First-principles data

compound & method & theoretical band gap [eV] & lab value \\
\hline
cubic antiperovskite Ca3SiO & HSE06 & 0.50 & Ca3SiO (Pnma): band gap = 0.87 eV (powder, diffuse reflectance) \\